First-principles data

r²SCAN+rVV10 gives Eu₂Ba₂ON₂ in I4/mmm, tetragonal a volume of 21.0 Å³/atom. DFT-r2SCAN gives CsCl-type PdCa in Pm-3m, cubic a net magnetic moment of 0.00 μB/atom. In the lab, IrCeSi (P213) shows a volume of 20.75 Å³/atom (diffraction). DFT-r2SCAN predicts that IrCeSi in Pnma, orthorhombic has a volume of 18.5 Å³/atom. DFT-PBE gives CrAgTeO₆ in P312, trigonal a net magnetic moment of 0.11 μB/atom.